Simulation summary

compound; symmetry; case; observed; functional; remark; result
Pb2SrTe3; P-3m1; -; -; DFT (PBEsol); -; mean electron mass 0.16 electron masses
Sr4Sc2C; I41/amd; -; -; AM05; doubtful: a missing or small moment may come from starting with too little spin, or none; density of states within about 0.4 eV of the Fermi level 2.032 states/eV per atom
Ba2AgLiTe2F2; P-4m2; -; -; DFT (PBEsol); -; "lowest optical phonon at the zone centre (negative if imaginary) 52.53 cm⁻¹; mean electronic relative permittivity 5.783; long-wavelength refractive index (mean over directions) 2.405"
AuPd2Te6; P-31m; (0001) biaxial strain, ε = +1.2%; -; r²SCAN-L; -; density of states within about 0.2 eV of the Fermi level 0.540 states/eV per atom
PdAu3In6; P3m1; -; -; MACE-MPA-0 (machine-learned potential); -; "shear modulus (Hill average) 14.35 GPa; Young's modulus (Hill average) 39.77 GPa; elastic constant C11 71.14 GPa; elastic constant C12 50.48 GPa; elastic constant C13 47.89 GPa; elastic constant C33 89.89 GPa"
C8H14O4; P1; (010) biaxial strain, ε = -1%; unstrained C8H14O4 (P1): volume = 8.53 Å³/atom (296 K, diffraction); MACE-MPA-0+D3(BJ) (machine-learned potential); doubtful: it relaxed to a cell whose proportions differ from the given one's by over 8%; volume 9 Å³ per atom
CdAgSbS4; I-4; with the lattice vectors of AgCdPS4; -; r2SCAN meta-GGA; -; "mean distance to the nearest neighbour 2.395 Å; mean distance from the Sb site to its 4 nearest neighbours 2.349 Å"
AuPd3Lu; P1; 44% unlike-species pairs, P1 ordering; -; HSE06 hybrid DFT; doubtful: it includes the strain energy of another functional's geometry; energy relative to the Cm order 6.378 meV/atom
Sn2GeSiN4; I-4; on the lattice of Zn2GeSiN4; -; r2SCAN meta-GGA; -; "mean distance to the nearest neighbour 1.795 Å; mean distance from the Sn site to its 4 nearest neighbours 2.203 Å"
AlFe; R-3m; -; AlFe (Pm-3m): ordered moment = 0 μB (for Fe); PBEsol+SOC; not the ground state; "density of states within about 0.2 eV of the Fermi level 0.659 states/eV per atom; largest spin moment on one atom 1.998 μB; largest orbital moment on one atom, in size 0.084 μB; energy relative to the Pnma structure 122.8 meV/atom"
Zr2BAs; Cmcm; -; -; HSE06 hybrid DFT; -; elastic Debye temperature 485.6 K
Pt5CrAs; P4/mmm; -; -; PET-OMat-S (machine-learned potential); -; volume 16 Å³ per atom